Simulation summary

Formula & Symmetry & System & measured & Functional & Result \\
\hline
Ba2CdTeO6 & Fm-3m & (110) surface, 11.8 Å film & bulk Ba2CdTeO6 (I4/m): band gap 3.3 eV (powder, diffuse reflectance) & HSE06 & calculated min. direct gap 2.530 eV \\
RaPbTeO6 & P312 & (11-20) surface, 8.3 Å film & - & HSE12s & E$_{vac}$ − E$_{VBM}$ 8.2 eV \\